DFT results

PET-OMat-S (machine-learned potential) gives InGaAlSb3 (space group Imm2) (-2% (100) biaxial strain) a volume of 31 A^3/atom.

GFN1-xTB (tight binding) predicts that NbW2MoSe8 (space group Pmm2) (under biaxial strain of +1.5% in the (010) plane, other dimensions fixed) (remark: doubtful: the average over energy may be far from the value at the Fermi level itself, and can even change the other way) has an average DOS within approximately ±0.4 eV of the Fermi level of 0.311 states/eV per atom.

PBE+rVV10L predicts that RhCo (space group R-3m) (under 8 GPa pressure) has a net magnetization of 1.0 μB per atom.

GFN1-xTB (tight binding) gives GeSi2 (space group C2/c) (-3.6% (001) biaxial strain) (remark: doubtful: the gap is so narrow that the bands may be crossed or inverted) a calculated minimum direct energy gap of 0.400 eV.

MACE-MPA-0 (machine-learned potential) predicts that Ni3AgCuIn (space group P3m1) has a lowest zone-center optical phonon frequency (negative if imaginary) of 84.00 cm-1.

DFT-PBEsol predicts that Ag6AsPO8 (space group P23) has an a-axis lattice constant of 6.044 Å, a mass per unit volume of 6.626 g cm⁻³, a mean nearest-neighbour (NN) spacing of 1.900 Å, a shortest P nearest-neighbour distance of 1.565 Å and a maximum first-shell P–neighbour separation r_max of 1.565 Å.

DFT-r2SCAN gives Nb3HfO8 (space group Immm) an average DOS within approximately ±0.4 eV of the Fermi level of 0.282 states/eV per atom and an energy relative to the Cmmm ordering of -41.12 meV atom⁻¹.

DFT-PBE predicts that In5Al2Sb7 (space group R3m) has a volume of 35 A^3/atom.

PBE+D3(BJ) predicts that ZrReS2Te2 (space group P-6m2) has a volume of 22 A^3/atom.

DFT-PBE predicts that Al3PAsSb (space group P3m1) has a Debye temperature ΘD from the average sound velocity of 371.1 K and a mh* (harmonic average over directions) of 0.242 m0.

HSE06@PBE gives Hf3ZrO8 (space group I-42m) a calculated band gap Eg of 6.4 eV.

DFT-r2SCAN predicts that Na2La2V3O10 (space group I4/mmm) has a maximum local spin moment of 0.990 μB.

DFT-HSE06 predicts that K2LiVS4 (space group Fddd) has a calculated minimum direct energy gap of 2.592 eV.

MACE-MPA-0 (machine-learned potential) predicts that LiAgGa2 (space group Fm-3m) has a ΔEf of -0.2 eV atom⁻¹.

GW (G₀W₀@PBE) predicts that HfPtS4 (space group P2/m) (+1.5% (100) biaxial strain) has a calculated band gap Eg of 1.3 eV.

PBE+U predicts that Ca3ScMnO6 (space group C2/c) has a ΔEf of -3.1 eV atom⁻¹.

DFT-PBE predicts that AgBiI4 (silver tetraiodobismuthate) (space group Imma) has a calculated minimum direct energy gap of 1.239 eV. In the lab, AgBiI4 (alloy, Fd-3m) shows a smallest direct gap of 1.8 eV (film, UV-vis absorption).

DFT-r2SCAN gives Ta5W2C7 (space group R-3m) (+1.5% biaxial strain in the (0001) plane) a volume of 11 A^3/atom.

DFT-PBE predicts that Sn7Si9 (space group P3m1) has a ΔEf of 0.2 eV atom⁻¹.

DFT-PBEsol gives YInN2 (space group P-3m1) (under 6 GPa pressure) an effective mass of electrons of 0.31 m0.

DFT-PBEsol gives Ta4Ti2C3N3 (space group P-62m) a volume of 11 A^3/atom.

WC gives CoAg (space group Pm-3m) (remark: doubtful: it includes the strain energy of another functional's geometry) a relative energy E_rel (reference: Cmmm structure) of 52.22 meV atom⁻¹.

AM05 predicts that Li2SnWO6 (space group P4/m) has an effective mass of electrons of 0.40 m0.

PW91 predicts that Cd4HgS5 (space group R3m) has a calculated band gap Eg of 0.7 eV.